Calculated properties

[GGA-PBE] intermetallic TmFe₅Al₇ (Imm2, #44): E_form = -0.40 eV atom⁻¹
[PET-OMat-S (machine-learned potential)] zirconium tin sulfide (ZrSn₃S₈) (R3̄m, #166), +1.6% [0001] uniaxial strain, lateral dimensions fixed (remark: without LO-TO splitting): highest-frequency Γ mode without LO–TO splitting = 310 cm^-1
[GGA-PBEsol] HfCo₆Ge₃Si₃ (P6̄m2, #187), +1.5% [112̄0] uniaxial strain, lateral dimensions fixed: average nearest-neighbor distance = 2.394 Å, shortest Co–neighbor distance in the first coordination shell = 2.354 Å, maximum first-shell bond length around cobalt = 2.594 Å
[r2SCAN+D4] cadmium iodide (CdI₂) (P4₂/nmc, #137), using the HgI₂ cell parameters: hole effective mass mh* harmonically averaged over directions = 0.741 m₀
[GGA-PBE] iron cobalt boride (Fe₃CoB₄) (Imm2, #44), under uniaxial strain of +1% in the [100] direction: maximum first-shell bond length around boron = 1.809 Å, average Poisson strain = -0.298 %
[GGA-PBEsol] LaPb2TaO6 (C2/m): effective mass of electrons = 0.36 m₀
[r²SCAN] barium strontium palladium antimonide (BaSrPd₄Sb₄) (C2/m, #12), using the BaSrPd₄As₄ cell parameters: electronic density of states near the Fermi level (within about 0.2 eV) = 0.364 states/eV per atom
[GGA-PBE] GaAl2As2P (Cm) (remark: doubtful): effective mass of electrons = 0.35 m₀
[PET-OMat-S (machine-learned potential)] cadmium ruthenium phosphide (CdRuP₂) (R3m, #160): cell volume per atom = 21.2 Å3/atom
[DFT-LDA] GaTe, sheet, +0.8% biaxial strain in its plane: effective mass of electrons = 0.26 m₀
[GGA-PBEsol] Sb2S3, sheet: lattice parameter a = 3.800 Å, lattice constant b = 10.71 Å, average nearest-neighbor distance = 2.505 Å, distance between the outermost atomic planes = 4.970 Å
[GGA-PBE] zinc-blende CdS (F-43m): cell volume per atom = 26.1 Å3/atom; vs lab value: volume 24.81 Å³/atom (diffraction)
[PET-MAD-S 1.6 (machine-learned potential)] hafnium zirconium carbide (HfZr₃C₄) (P4/mmm, #123), biaxial ε∥ = -1%, (001) plane: cell volume per atom = 12.8 Å3/atom
[rev-vdW-DF2] magnesium cadmium tin selenide (Mg₂CdSn₅Se₈) (Pm, #6), +2.4% (001) biaxial strain, out-of-plane dimension fixed: E_strain = 4.750 meV per atom, average in-plane stress (tensile positive) = 1.137 GPa
[PET-MAD-S 1.6 (machine-learned potential)] BaSrF₂I₂ (R3̄m, #166): lowest q = 0 optical phonon frequency ν_opt (minus sign if imaginary) = 11.34 cm^-1
[PBEsol+D3(BJ)] In2SeS (Cm) (remark: doubtful: it includes the strain energy of another functional's geometry): relative energy vs. the Cm ordering with 39% heteroatomic pairs = 1.993 meV per atom
[PBE+U] europium strontium niobium oxide (EuSrNb₂O₇) (Cmc2₁, #36): largest atomic spin magnetic moment = 6.710 μB
[GGA-PBE] CuAu-ordered Ga₂AsSb, under uniaxial strain of +1.5% in the [001] direction (remark: doubtful): average Poisson strain = -0.371 %
[PET-OMAD-S (machine-learned potential)] hexagonal TaSi₂: E_form = -0.58 eV atom⁻¹; vs lab value: formation enthalpy -0.4122 eV/atom (298 K)
[r²SCAN] tantalum niobium vanadium oxide (Ta₂NbVO₁₀) (Pm, #6), under 4.5 GPa: calculated E_gap = 1.74 eV
[WC] orthorhombic TiNiSi (Pnma, #62), biaxial ε∥ = +3%, (001) plane: electronic density of states near the Fermi level (within about 0.4 eV) = 0.601 states/eV per atom
[GW (G₀W₀@PBE)] zinc-blende GaSb (F-43m), -2.4% uniaxial strain along [001]: calculated lowest direct band-gap energy E_dir = 0.959 eV; vs lab value: unstrained GaSb (ZnS type, F-43m): band gap 0.7 eV (298 K)
[GGA-PBEsol] titanium carbide (Ti₄C₃) (R3̄m, #166), using the Al₄C₃ cell parameters: calculated E_gap = 0.00 eV
[PET-MAD-S 1.6 (machine-learned potential)] Ga₄PBi₂Sb (I4̄2m, #121), under uniaxial strain of +1.5% in the [001] direction: cell volume per atom = 28.1 Å3/atom
[PBE+SOC] MgS (Fm-3m), on the lattice of MgSe: polycrystalline Poisson's ratio ν (Hill average) = 0.185, longitudinal sound velocity vl (polycrystalline) = 5.791 km s⁻¹, vt (polycrystal) = 3.599 km s⁻¹, Debye temperature ΘD from the average sound velocity = 429.1 K
[DFT-LDA] intermetallic RuCo₂Cu (C2/m, #12), under uniaxial strain of +3.6% in the [010] direction (remark: not the ground state): magnetization M = 0.45 μB/atom
[rev-vdW-DF2] tungsten molybdenum oxide (WMoO₆) (Amm2, #38), biaxial ε∥ = +3%, (001) plane: lattice parameter a = 3.876 Å, lattice constant b = 3.891 Å, cell parameter along the c axis = 13.85 Å, density ρ = 5.974 g cm⁻³, average nearest-neighbor distance = 1.834 Å, shortest W–neighbor distance in the first coordination shell = 1.712 Å
[rev-vdW-DF2] nickel bromide (NiBr₂) (R3̄m, #166): density ρ = 5.297 g cm⁻³, average nearest-neighbor distance = 2.531 Å, lattice parameter a = 3.645 Å, cell parameter along the c axis = 17.86 Å, average distance from the Br site to its 3 nearest neighbors = 2.531 Å; vs lab value: density 5.098 g/cm³ (300 K), a = 3.73, c = 18.34 Å (C19)
[LDA (VWN)] GeZnTe2 (I4/mcm): electronic density of states near the Fermi level (within about 0.2 eV) = 0.400 states/eV per atom
[SevenNet-l3i5+D3(BJ) (machine-learned potential)] lead mercury sulfide (PbHg₅S₆) (Pm, #6) (remark: without LO-TO splitting): highest-frequency Γ mode without LO–TO splitting = 294 cm^-1
[r²SCAN] SbTaCl₈ (P2/m, #10) (remark: doubtful): hole effective mass mh* harmonically averaged over directions = 0.991 m₀
[MACE-MPA-0 (machine-learned potential)] intermetallic PdLi₃ (Pm3̄m, #221): cell volume per atom = 15.0 Å3/atom; vs lab value: PdLi3 (Fm-3m): volume 14.80 Å³/atom (diffraction)